DFT results

Formula, Symmetry, Theory, Result, expt.
cesium ytterbium chloride (CsYbCl3), "Imma, orthorhombic", DFT (PBE), calculated direct gap E_g^dir 0.66 eV, -
thallium lanthanum selenide (TlLa5Se8), "I-4, tetragonal", HSE06 hybrid DFT, calculated direct gap E_g^dir 2.27 eV, -
cesium cadmium arsenide (CsCdAs), "P4/nmm, tetragonal", HSEsol, calculated direct gap E_g^dir 0.82 eV; density ρ 5.78 g cm⁻³, -
K2PbCl6, Fm-3m, HSEsol, calculated direct gap E_g^dir 2.46 eV; calculated E_g (with SOC) 2.46 eV; density ρ 3.24 g cm⁻³; energy relative to competing phases 17 meV atom⁻¹, -
Eu2F2S, "P-3m1, trigonal", r²SCAN+rVV10, calculated direct gap E_g^dir 0.47 eV, -
HgSiTe4Zn, "I-4, tetragonal", HSE06 hybrid DFT, calculated direct gap E_g^dir 1.42 eV, -
indium titanium bromide (In2TiBr6), "R-3, rhombohedral", HSE06 hybrid DFT, calculated direct gap E_g^dir 1.87 eV, -
potassium silver iron telluride (KAgFeTe2), "Cmme, orthorhombic", HSE06 hybrid DFT, calculated direct gap E_g^dir 1.69 eV, -
Li2S2 (lithium persulfide), "I4/mcm, tetragonal", HSE06 hybrid DFT, calculated direct gap E_g^dir 3.37 eV; density ρ 1.57 g cm⁻³; energy relative to competing phases 136 meV atom⁻¹, -
sodium cobalt fluoride (Na5Co2F12), "R3, rhombohedral", r²SCAN+U, calculated direct gap E_g^dir 1.18 eV, -
F4K2OTe, "Cmcm, orthorhombic", HSE06 hybrid DFT, calculated direct gap E_g^dir 6.55 eV, -
GeO2 (germanium oxide), "Pnma, orthorhombic", HSE06 hybrid DFT, calculated direct gap E_g^dir 4.64 eV, "GeO2 (rutile, P42/mnm): band gap 4.6 eV"
BaTiS3 (barium titanium trisulfide), "R-3m, rhombohedral", HSE06 hybrid DFT, calculated direct gap E_g^dir 0.46 eV, "BaTiS3 (hexagonal room-temperature phase, P63cm): band gap 0.3 eV (300 K, scanning tunnelling spectroscopy)"
Ac3F3O3Sb, "R3m, rhombohedral", HSE06 hybrid DFT, calculated direct gap E_g^dir 2.27 eV, -
Mn7O12Si, "P4_2/nmc, tetragonal", HSE06 hybrid DFT, calculated direct gap E_g^dir 2.10 eV; density ρ 4.84 g cm⁻³, "Mn7O12Si (braunite, I41/acd): density 4.8 g/cm³"
Bi2BrLaO4, "P4/mmm, tetragonal", HSE06 hybrid DFT, calculated direct gap E_g^dir 2.80 eV, -
thallium strontium tantalum oxide (TlSr2TaO6), "R-3, rhombohedral", r²SCANh, calculated direct gap E_g^dir 4.16 eV; density ρ 7.83 g cm⁻³; energy relative to competing phases 13 meV atom⁻¹, -
Na5VO4(SO4), Pmn21, r2SCAN meta-GGA, calculated direct gap E_g^dir 4.58 eV, -
cubic elpasolite F6LuNaRb2, -, HSE06 hybrid DFT, calculated direct gap E_g^dir 8.66 eV, -
tetragonal strontium molybdate(VI), -, r2SCAN meta-GGA, calculated direct gap E_g^dir 4.16 eV, -
lithium indium bromide (Li3InBr6), "C2/m, monoclinic", HSE06 hybrid DFT, calculated direct gap E_g^dir 3.51 eV, -
Y2Te3, C2/m, HSE06 hybrid DFT, calculated direct gap E_g^dir 0.26 eV, -
Cs2Se2TeTi, "Cmcm, orthorhombic", HSEsol, calculated direct gap E_g^dir 1.65 eV; density ρ 4.67 g cm⁻³; energy relative to competing phases -28 meV atom⁻¹, -
Li2CrNbO4, P63/mmc, r2SCAN meta-GGA, calculated direct gap E_g^dir 1.72 eV, -
CsCl-type barium monoselenide, -, HSEsol, calculated direct gap E_g^dir 2.10 eV; density ρ 5.97 g cm⁻³; energy relative to competing phases 163 meV atom⁻¹, "BaSe (B1, Fm-3m): density 5.02 g/cm³; BaSe (phase not stated): smallest direct gap 3.66 eV (2 K, at X)"
CuSeO4 (cupric selenate), "P2_1/m, monoclinic", HSE06 hybrid DFT, calculated direct gap E_g^dir 3.80 eV, -
BaSr2Mn6N6, R-3, r²SCAN+rVV10, calculated direct gap E_g^dir 0.35 eV, -
K3TaSe4, P-43m, DFT (PBE), calculated direct gap E_g^dir 2.80 eV, -
strontium magnesium zinc nitride (SrMgZnN2), "P2_1/c, monoclinic", HSEsol, calculated direct gap E_g^dir 2.39 eV; density ρ 5.06 g cm⁻³; energy relative to competing phases 7 meV atom⁻¹, -
Ga2ZrBr6, P21/c, HSE06 hybrid DFT, calculated direct gap E_g^dir 2.83 eV, -
Li4CuZnO4, Imm2, r2SCAN meta-GGA, calculated direct gap E_g^dir 1.47 eV, -
BiNaSSe, "Cc, monoclinic", HSE06+D3, calculated direct gap E_g^dir 1.27 eV; density ρ 5.98 g cm⁻³, -